N16 Sc7 Ta8 [P-3m1, #164] | r²SCAN | volume: 11.0 Å³ per atom
As2 Ba8 S5 [I4/mmm, #139] | r²SCAN+rVV10 | volume: 36.5 Å³ per atom
F3 Hg1 Rb1 [Pnma, #62] | r²SCAN | volume: 18.3 Å³ per atom [experiment: F3 Hg1 Rb1 (Pm-3m): volume = 17.86 Å³/atom (diffraction)]
Se4 Y2 Zn1 [Fd-3m, #227] | r²SCAN | volume: 26.9 Å³ per atom
Al1 Ho2 Ni2 [Immm, #71] | r²SCAN | volume: 18.2 Å³ per atom
Co3SeS4 [R3m] | r²SCAN | volume: 16.7 Å³ per atom
Cr2 Ta1 [Fd-3m, #227] | r²SCAN | volume: 13.7 Å³ per atom [experiment: Cr2 Ta1 (P63/mmc): volume = 14.11 Å³/atom (diffraction)]
C1 N4 Y2 Zr3 [R3m, #160] | r²SCAN | volume: 13.2 Å³ per atom
Ba7Hf4O13(O2)2 [P21/c] | r²SCAN+rVV10 | volume: 15.8 Å³ per atom
Ir5 Si4 [P21/m, #11] | r²SCAN | volume: 14.0 Å³ per atom
BiScS3 [R3c] | r²SCAN | volume: 24.0 Å³ per atom
OsMoN4H2 [Pm] | r²SCAN+rVV10 | volume: 9.0 Å³ per atom